Calculated properties

According to GGA-PBEsol, Ag1 Bi2 Hg1 Sr2 [P3m1] has a density of states within about 0.4 eV of the Fermi level of 0.305 states/eV per atom.

According to PBEsol+SOC, Ba3 Fe1 O6 Sb2 [P-3m1] has a density of states within about 0.4 eV of the Fermi level of 0.452 states/eV per atom, a largest spin moment on one atom of 3.557 μB and a largest orbital moment on one atom, in size of 0.194 μB.

According to WC, Cd1 Mn1 O1 S1 [Pmmn] (parallel (FM) spin order) has a density of states within about 0.4 eV of the Fermi level of 0.339 states/eV per atom, a spin polarisation near the Fermi level of 17.62 % and a largest spin moment on one atom of 3.687 μB.

According to HSE, MnN [I4/mmm] (-1% biaxial strain in the (001) plane) has a density of states within about 0.4 eV of the Fermi level of 0.211 states/eV per atom and a largest spin moment on one atom of 3.553 μB. Experiment gives unstrained MnN (θ, tetragonally distorted rocksalt, I4/mmm) an ordered moment of 3.3 μB (for Mn, 298 K, neutron powder diffraction).

At the BEEF-vdW level, Mo1 Pt3 Se8 [C2/m] shows a density of states within about 0.4 eV of the Fermi level of 0.390 states/eV per atom.

According to GGA-PBEsol, Co1 O6 Pb1 Ru1 [P312] has a density of states within about 0.4 eV of the Fermi level of 0.565 states/eV per atom, a spin polarisation near the Fermi level of 11.42 % and a largest spin moment on one atom of 0.637 μB.

According to LDA+U+SOC, Ag2CrO2 [P-3m1] (spins parallel) has a density of states within about 0.4 eV of the Fermi level of 0.312 states/eV per atom, a largest spin moment on one atom of 2.740 μB and a largest orbital moment on one atom, in size of 0.036 μB.

According to MS-B86bl, Zr4S6SeTe [P3m1] (on the lattice of Pt4S6SeTe) has a density of states within about 0.4 eV of the Fermi level of 0.229 states/eV per atom.

At the r²SCAN level, La2Pt8NiPd [P6/mmm] (+2% biaxial strain in the (10-10) plane) shows a density of states within about 0.4 eV of the Fermi level of 0.697 states/eV per atom, an energy relative to the unstrained cell of 12.80 meV/atom and a mean in-plane stress, positive in tension of 5.357 GPa.

According to r²SCAN, Co1 Sn1 [P21/c] (lattice fixed to that of IrSn) (remark: doubtful: the average over energy may be far from the value at the Fermi level itself, and can even change the other way) has a density of states within about 0.4 eV of the Fermi level of 0.787 states/eV per atom.

At the r²SCAN level, Al3 Cu1 Li1 Ni1 Y3 [P-62c] (under biaxial strain of +1.6% in the (0001) plane) shows a density of states within about 0.4 eV of the Fermi level of 0.737 states/eV per atom, an energy relative to the unstrained cell of 3.191 meV/atom and a mean in-plane stress, positive in tension of 1.538 GPa.

At the GGA-PBEsol level, Cd2In3MnS8 [R-3m] shows a density of states within about 0.4 eV of the Fermi level of 0.197 states/eV per atom, a spin polarisation near the Fermi level of 42.48 % and a largest spin moment on one atom of 3.547 μB.

At the r2SCAN+D3(BJ) level, Sc2 Si1 Te5 Y3 [C2/m] shows a density of states within about 0.4 eV of the Fermi level of 0.292 states/eV per atom.

At the vdW-DF2 level, B1 Co2 [Fddd] (non-spin-polarized) shows a density of states within about 0.4 eV of the Fermi level of 1.501 states/eV per atom.

According to r²SCAN, Co3 Cu6 Ti1 Zr2 [Fmmm] has a density of states within about 0.4 eV of the Fermi level of 0.380 states/eV per atom.

According to r²SCAN, O12 Sc6 Ta1 [R-3] has a density of states within about 0.4 eV of the Fermi level of 0.574 states/eV per atom.

According to GGA-PBEsol, Ag1 Ca1 Si2 Zn1 [C2] has a density of states within about 0.4 eV of the Fermi level of 0.212 states/eV per atom and an energy relative to the I-4m2 order of -0.517 meV/atom.

At the rev-vdW-DF2 level, ordered WVS0.5Te3.5 [P3m1] ((0001) biaxial strain, ε_∥ = +2%, ε_⊥ = 0) shows a density of states within about 0.4 eV of the Fermi level of 0.365 states/eV per atom, a spin polarisation near the Fermi level of -11.39 %, a largest spin moment on one atom of 0.911 μB, an energy relative to the unstrained cell of 8.553 meV/atom and a mean in-plane stress, positive in tension of 2.831 GPa.

At the r2SCAN-L level, As2 Ga3 In3 N3 P1 [P1] (pressure: 4.5 GPa) shows a density of states within about 0.4 eV of the Fermi level of 0.148 states/eV per atom.

At the GGA-PBEsol level, Ge1 La1 Mn2 Si1 [I4mm] (AFM stacking of FM (001) layers) shows a density of states within about 0.4 eV of the Fermi level of 0.671 states/eV per atom, a largest spin moment on one atom of 1.971 μB and an energy relative to the ferromagnetic start of -6.55 meV per Mn atom.

At the r2SCAN+D3(BJ) level, WV3S4Se2Te2 [P3m1] (on the lattice of WMo3S4Se2Te2) shows a density of states within about 0.4 eV of the Fermi level of 0.275 states/eV per atom, a spin polarisation near the Fermi level of -30.91 % and a largest spin moment on one atom of 1.168 μB.

According to r2SCAN+rVV10, HfZrTi2Se2Te6 [Pm] has a density of states within about 0.4 eV of the Fermi level of 0.361 states/eV per atom.

According to rev-vdW-DF2, ordered GaSn0.5Ge0.5SbTe4 [Pm] has a density of states within about 0.4 eV of the Fermi level of 0.331 states/eV per atom.

At the GGA-PBEsol level, Ge1 Ni3 Se4 [Amm2] shows a density of states within about 0.4 eV of the Fermi level of 0.784 states/eV per atom and an energy relative to the I-42m order of 25.01 meV/atom.

At the r²SCAN level, tetragonal spinel ZnV2O4 (under biaxial strain of +1% in the (100) plane) shows a density of states within about 0.4 eV of the Fermi level of 0.460 states/eV per atom and a largest spin moment on one atom of 1.745 μB. Experiment gives unstrained ZnV2O4 (I41/amd) an ordered moment of 0.65 μB (for V, 1.8 K, neutron powder diffraction).

At the LAK level, Al6 Cu1 Ir2 Pt3 [Cmmm] shows a density of states within about 0.4 eV of the Fermi level of 0.236 states/eV per atom.

According to GGA-PBEsol, Ag4 V1 [C2/m] has a density of states within about 0.4 eV of the Fermi level of 0.735 states/eV per atom and a largest spin moment on one atom of 2.407 μB.

According to WC, Na3 Ni1 O2 [P42/mnm] (ferromagnetic configuration) (remark: doubtful: the average over energy may be far from the value at the Fermi level itself, and can even change the other way) has a density of states within about 0.4 eV of the Fermi level of 0.463 states/eV per atom.

According to vdW-DF, Nb4CoPt3Si4 [Pm] (on the lattice of Nb4CoPt3Ge4) has a density of states within about 0.4 eV of the Fermi level of 0.622 states/eV per atom.

At the LDA level, ordered FeAl1.5Ga0.5 [Fd-3m] shows a density of states within about 0.4 eV of the Fermi level of 0.678 states/eV per atom.

According to GGA-PBEsol, Pd6 Sc1 Ta1 [Amm2] has a density of states within about 0.4 eV of the Fermi level of 0.513 states/eV per atom and an energy relative to the P4/mmm order of -0.900 meV/atom.

According to GGA-PBEsol, Au6 Hf1 Pd1 [C2/m] (C2/m ordering, 83% unlike pairs) has a density of states within about 0.4 eV of the Fermi level of 0.450 states/eV per atom and an energy relative to the C2/m order with 50% unlike pairs of 24.60 meV/atom.